[HSE06@PBE] Na6 S4 Zn1 [#186]: calculated smallest direct gap = 3.219 eV [observed: band gap = 3.47 eV (diffuse reflectance)]
[PBE0] O8 Si3 Zr1 [#12]: calculated smallest direct gap = 5.654 eV
[HSE06 hybrid DFT] alpha-PbO [P4/nmm]: calculated smallest direct gap = 3.222 eV [observed: smallest direct gap = 2.84 eV (300 K, optical absorption)]
[PBE+D3(BJ)] Ga2 Se1 Te1 [#187], uniaxial strain ∥ [1-100]: -3%: calculated smallest direct gap = 0.340 eV [observed: GaTe0.5Se0.5 (alloy, monoclinic, C2/m): band gap = 1.8 eV (nanostructure, photoluminescence)]
[HSEsol] B20 iron monosilicide, uniaxial strain ∥ [001]: -3% (remark: doubtful: the step to a band edge, which was taken from another method's bands, may not hold here): calculated smallest direct gap = 1.266 eV [observed: unstrained FeSi (cubic FeSi (B20), P213): smallest direct gap = 0.07 eV (single crystal, 7 K, spectroscopic ellipsometry)]
[GW (G0W0 from PBE)] Mg1 O2 Zn1 [#156]: calculated smallest direct gap = 3.565 eV [observed: Mg1 O2 Zn1 (alloy, P63mc): band gap = 4.5 eV (film)]
[DFT (PBE)] gold(I) chloride (AuCl) [#141]: calculated smallest direct gap = 1.489 eV
[PBE0@PBE] Ag1 B1 P2 S6, freestanding sheet: calculated smallest direct gap = 3.035 eV
[PBE0] Ge2 Se1 Te1 [#160]: calculated smallest direct gap = 1.052 eV
[rev-vdW-DF2] Li2 O4 Rh1 Sc1 [#164], P = 5 GPa: calculated smallest direct gap = 1.299 eV
[HSE06@PBE] wurtzite cadmium sulfide [#186], +2.25% shear deformation between [11-20] and [0001]: calculated smallest direct gap = 1.950 eV [observed: unstrained CdS (hexagonal, P63mc): band gap = 2.42 eV]
[PBE0@PBE] H8 In2 Mg1 [#164]: calculated smallest direct gap = 5.300 eV